{"formula": "CdMg7S6Se2", "sg": "P3m1", "xc": "HLE16", "direction-averaged hole mass mh (harmonic mean) [m₀]": 1.046}
{"formula": "AuAlSe2", "sg": "I-42d", "xc": "PET-MAD-S 1.6 (machine-learned potential)", "remark": "without LO-TO splitting", "highest optical phonon frequency at Γ [cm⁻¹]": 346}
{"formula": "Ge3Bi2Te6", "sg": "R-3m", "case": "applied [1-100]–[0001] shear of +1.8%", "xc": "rev-vdW-DF2", "electron band mass [m₀]": 0.10}
{"formula": "Au3Li7", "sg": "C2/m", "xc": "HSE", "ΔHf [eV/atom]": -0.39}
{"formula": "FeAu9Cu2", "sg": "P4/mmm", "xc": "EAM (force field)", "bulk modulus B [GPa]": 165}
{"formula": "Zr3TaNb8", "sg": "R3m", "xc": "HSE", "mean density of states in a window of roughly ±0.4 eV centred on EF [states/eV per atom]": 1.293}
{"formula": "Te2O3F2", "sg": "P-1", "xc": "r²SCANh", "calculated direct band gap [eV]": 4.684, "median energy of optical transitions [eV]": 8.254}
{"formula": "MgZnSSe", "sg": "Pm", "case": "biaxially strained by +1.6% in the (001) plane, cell otherwise fixed", "xc": "DFT-LDA", "calculated band gap [eV]": 1.86}
{"formula": "ScRhGe", "sg": "P-62m", "case": "-1.6% [11-20] uniaxial strain", "xc": "r²SCAN", "mean density of states in a window of roughly ±0.2 eV centred on EF [states/eV per atom]": 0.344, "E(ε) − E(0) [meV atom⁻¹]": 2.582, "uniaxial stress (tension positive) [GPa]": -3.317}
{"formula": "ordered InP0.6As0.4", "sg": "C2", "xc": "GGA-PBEsol", "calculated direct band gap [eV]": 0.176, "experimental value": "InP0.6As0.4 (alloy, F-43m): band gap 0.93 eV (film, 4 K, photoluminescence)"}
{"formula": "MnNiS2O8", "sg": "P-3m1", "xc": "HSE12s", "calculated band gap [eV]": 6.67}
{"formula": "D019 Fe3Ga", "case": "-2% (0001) biaxial strain", "xc": "GGA-PBEsol", "magnetic moment [Bohr magnetons per atom]": 1.54}
{"formula": "LaLu2TaO7", "sg": "Cmcm", "xc": "SevenNet-0+D3(BJ) (machine-learned potential)", "ΔHf [eV/atom]": -3.57}
{"formula": "NbS2H", "sg": "R3m", "xc": "HSE12s+SOC", "calculated band gap [eV]": 2.35}
{"formula": "C5H4F2OS2", "sg": "C2/c", "xc": "RS-DDH", "calculated direct band gap [eV]": 6.345}
{"formula": "TiAg2Al", "sg": "Fm-3m", "xc": "HISS", "mean density of states in a window of roughly ±0.2 eV centred on EF [states/eV per atom]": 0.393, "average vF [10⁵ m/s]": 5.568, "G_Hill [GPa]": 31.02, "Young's modulus E in the Hill approximation [GPa]": 86.06, "elastic stiffness coefficient c11 [GPa]": 137.2, "elastic stiffness coefficient c12 [GPa]": 122.3}